In6ZnSiN8 in No. 111 by DFT-PBEsol => E_f -0.14 eV atom⁻¹
Ag2GeTe3 in Cmc21 by MACE-MPA-0 (machine-learned potential) => E_f -0.11 eV atom⁻¹
Cu2TlKCl4 in No. 23 by SCAN (remark: doubtful: it includes the strain energy of another functional's geometry) => E_f -1.13 eV atom⁻¹
Ni3Hf in No. 221 by optB88-vdW => E_f -0.54 eV atom⁻¹ [expt.: Ni3Hf (P63/mmc): formation enthalpy = -200 kJ/mol]
HfIn2Sn in I-4m2 by r2SCAN+SOC => E_f -0.11 eV atom⁻¹
zirconium disulfide (ZrS2) in No. 12 by SCAN+rVV10 => E_f -1.80 eV atom⁻¹ [expt.: ZrS2 (hexagonal, P-3m1): formation enthalpy = -1.995 eV/atom (298 K)]
PtPd4La in No. 65 by DFT (r2SCAN) => E_f -0.67 eV atom⁻¹
Cu2TaMg in No. 225 by DFT-PBEsol => E_f 0.13 eV atom⁻¹
Ba3Sc2O7 in I4/mmm by r2SCAN+rVV10 => E_f -3.09 eV atom⁻¹
Sr2Ca2IBr7 in Cm by rVV10 => E_f -2.32 eV atom⁻¹
Ni3CoPd2Pt2 in No. 12 by DFT (r2SCAN) => E_f -0.07 eV atom⁻¹
Hf3Sc2Zn in P4/mmm by r2SCAN+SOC => E_f -0.01 eV atom⁻¹